Calculated properties

DD-RSH-CAM run on ε-InSe finished: computed maximum gap around the Fermi energy = 1.421 eV, computed highest occupied to lowest unoccupied eigenvalue gap = 1.421 eV [experimental value: band gap = 1.31 eV (4 K, near-band-edge photoluminescence peak)]
HSEsol run on Ag1 Ga1 Se4 Zn2 (Pm, monoclinic) finished: computed maximum gap around the Fermi energy = 0.501 eV, computed highest occupied to lowest unoccupied eigenvalue gap = 0.501 eV
HSE06 run on LaNi2O4 (C2/c), Ba substituting for La, 1 in 4 finished: computed maximum gap around the Fermi energy = 0.883 eV, computed highest occupied to lowest unoccupied eigenvalue gap = 0.883 eV, total spin moment per cell = 5 Bohr magnetons, maximum local spin moment = 0.860 Bohr magnetons
r2SCAN run on Ga1 N8 Sc1 Y6 (P2/m, monoclinic), neutral Va(N) defect (site 1 of 4), calculated in a cell of 32 atoms finished: computed maximum gap around the Fermi energy = 0.745 eV, computed highest occupied to lowest unoccupied eigenvalue gap = 0.000 eV
r2SCAN+rVV10 run on trirutile MgBi2O6, Zr(Bi) defect, 1 out of 8 finished: computed maximum gap around the Fermi energy = 0.506 eV, computed highest occupied to lowest unoccupied eigenvalue gap = 0.000 eV [experimental value: undoped MgBi2O6 (P42/mnm): optical gap = 1.8 eV (diffuse reflectance)]
r2SCAN run on Hf1 S4 Sr2 (Pbam, orthorhombic) finished: computed maximum gap around the Fermi energy = 1.866 eV, computed highest occupied to lowest unoccupied eigenvalue gap = 1.866 eV
evGW@r2SCAN run on orthorhombic SrGe2, Ba(Sr) defect (9-fold site), 1 out of 8 finished: computed maximum gap around the Fermi energy = 1.020 eV, computed highest occupied to lowest unoccupied eigenvalue gap = 1.020 eV
LDA run on Ag2 Hg1 O4 (I4_1/a, tetragonal), Cd(Ag) defect, 1 out of 8 (remark: doubtful) finished: computed maximum gap around the Fermi energy = 0.512 eV